First-principles data

Q: What does r²SCAN+D4 give for P14S6 [P1]?
A: The average volume per atom is 24 Å3/atom.

Q: What does r²SCAN+rVV10 give for (H3O)KSO4 [P21/c]?
A: The average volume per atom is 11 Å3/atom.

Q: What does HSEsol give for SrCuScSe3 [#11]?
A: The average volume per atom is 23 Å3/atom.

Task: estimate the GGA-PBE result for Ta4AlGe [#22].
Answer: average volume per atom 17 Å3/atom

Task: estimate the r²SCAN+U result for LiCoAsO4 [#5].
Answer: average volume per atom 10 Å3/atom

Q: What does r²SCAN give for Na2SrSiO4 [P213]?
A: The average volume per atom is 14 Å3/atom.

Q: What does GGA-PBE give for Ba3Ru4As4 [I-43m]?
A: The average volume per atom is 22 Å3/atom.

Q: What does r²SCAN+U give for NaCdCrF5 [#47]?
A: The average volume per atom is 18 Å3/atom.

Task: estimate the r²SCAN result for CaCd2In2P4 [P-3m1].
Answer: average volume per atom 24 Å3/atom

Task: estimate the r²SCAN+U result for MnB2O4 [#40].
Answer: average volume per atom 8 Å3/atom

Task: estimate the r²SCAN result for Zr5TiO2 [#47].
Answer: average volume per atom 17 Å3/atom

Task: estimate the HSE result for NaMnF3 [#63].
Answer: average volume per atom 13 Å3/atom
Experiment gives NaMnF3 (Pnma) a volume of 12.76 Å³/atom (diffraction).

Q: What does r²SCAN give for Zr3Fe2H8 [#65]?
A: The average volume per atom is 8 Å3/atom.

Q: What does GGA-PBE give for MnSe [#187]?
A: The average volume per atom is 19 Å3/atom.
In the lab, MnSe (P63mc) shows a volume of 24.70 Å³/atom (diffraction).

Task: estimate the GGA-PBE result for MgRh7H2 [P4/mmm].
Answer: average volume per atom 12 Å3/atom

Q: What does GGA-PBE give for Co2Zn [#227]?
A: The average volume per atom is 12 Å3/atom.

Q: What does r²SCAN+rVV10 give for KTiBr3 [#194]?
A: The average volume per atom is 29 Å3/atom.

Task: estimate the r²SCAN result for Li2CdSb [#225].
Answer: average volume per atom 19 Å3/atom

Task: estimate the r²SCAN result for Ag2RhSnSe4 [P2/m].
Answer: average volume per atom 21 Å3/atom

Q: What does r²SCAN give for NaScP2Se6 [P-31c]?
A: The average volume per atom is 27 Å3/atom.

Q: What does r²SCAN give for Co5Be4P [#166]?
A: The average volume per atom is 9 Å3/atom.

Task: estimate the r²SCAN+rVV10 result for BaHgSe2 [#62].
Answer: average volume per atom 30 Å3/atom
When BaHgSe2 (Pmc21) is measured, the volume is 30.76 Å³/atom (153 K, diffraction).

Task: estimate the r²SCAN result for NiPdTe [#62].
Answer: average volume per atom 17 Å3/atom

Task: estimate the r²SCAN+rVV10 result for NaFeCl4 [#63].
Answer: average volume per atom 26 Å3/atom
Experimentally, NaFeCl4 (P212121) has a volume of 26.45 Å³/atom (diffraction).